First-principles data

half-Heusler TiPtSn by DFT-HSE06 -> computed minimum direct band gap 2.18 eV, computed band gap in the presence of spin-orbit coupling 1.25 eV, computed lowest direct energy gap with spin–orbit effects 2.05 eV
C16H14CuN8 (space group P21/c) by DFT-HSE06 -> computed minimum direct band gap 3.36 eV
Cd1 Cl9 Cr2 K3 (space group P-3m1) by DFT-HSE06 -> computed minimum direct band gap 1.43 eV
4H-SrMnO3 (space group P63/mmc) by DFT-HSE06 -> computed minimum direct band gap 3.51 eV; vs lab value: SrMnO3 (4H hexagonal perovskite, P63/mmc): band gap 2.5 eV (film, UV-Vis transmission)
MnSeO3 (space group P21/c) by DFT-HSE06 -> computed minimum direct band gap 4.83 eV
C12H22Er2O23 (space group P1) by DFT-HSE06 (remark: 4f levels left out) -> computed minimum direct band gap 6.41 eV
Ac1 Cu1 La1 O4 (space group I4mm) by DFT-HSE06 -> computed minimum direct band gap 3.36 eV, computed band gap in the presence of spin-orbit coupling 2.98 eV
Ce1 F7 Rb3 (space group Cm) by DFT-r2SCAN -> computed minimum direct band gap 3.34 eV
Ni2 O8 P2 Sr1 (space group P-1) by DFT-HSE06 -> computed minimum direct band gap 4.95 eV
O6 Te1 Ti1 Zn1 (space group P-31c) by DFT-r2SCAN -> computed minimum direct band gap 3.01 eV, computed band gap in the presence of spin-orbit coupling 2.88 eV
Ce1 I6 Na1 Tl2 (space group R3) by DFT-HSE06 -> computed minimum direct band gap 3.96 eV
C21H14BrFO2S (space group P-1) by DFT-HSE06 -> computed minimum direct band gap 3.30 eV, computed band gap in the presence of spin-orbit coupling 3.30 eV
monoclinic FeAsO4 by DFT-HSE06 -> computed minimum direct band gap 4.11 eV
tunisite (NaCa2Al4(CO3)4(OH)8Cl) by DFT-HSE06 -> computed minimum direct band gap 7.25 eV, computed band gap in the presence of spin-orbit coupling 7.22 eV
Br1 Hg1 I1 (space group Cmc21) by r2SCAN+rVV10 -> computed minimum direct band gap 2.37 eV, computed band gap in the presence of spin-orbit coupling 2.10 eV; vs lab value: Br1 Hg1 I1 (alloy, Cmc21): band gap 2.7 eV (approximate absorption edge from UV-vis diffuse reflectance)
Lu2 O7 Ti2 (space group P21) by DFT-HSE06 -> computed minimum direct band gap 4.72 eV, computed band gap in the presence of spin-orbit coupling 4.65 eV
Ba3 Hf1 O9 V2 (space group C2) by DFT-HSE06 -> computed minimum direct band gap 2.60 eV, computed band gap in the presence of spin-orbit coupling 2.57 eV
Ag1 O6 Ru1 V1 (space group C2/c) by DFT-r2SCAN -> computed minimum direct band gap 0.20 eV
F6 Gd1 Rb3 (space group C2) by DFT-HSE06 -> computed minimum direct band gap 7.90 eV
MnP4O11 (space group P-1) by DFT-HSE06 -> computed minimum direct band gap 5.25 eV
Al1 S6 Sc2 Y1 (space group R3) by DFT-HSE06 -> computed minimum direct band gap 3.16 eV, computed band gap in the presence of spin-orbit coupling 2.73 eV
La1 O6 Ru2 Sr1 (space group Pmn21) by DFT-HSE06 -> computed minimum direct band gap 0.92 eV
CrSeI (space group Cmcm) by DFT-HSE06 -> computed minimum direct band gap 1.00 eV
Ac2SnI2 (space group R-3m) by DFT-HSE06 -> computed minimum direct band gap 0.85 eV, computed band gap in the presence of spin-orbit coupling 0.57 eV, computed lowest direct energy gap with spin–orbit effects 0.80 eV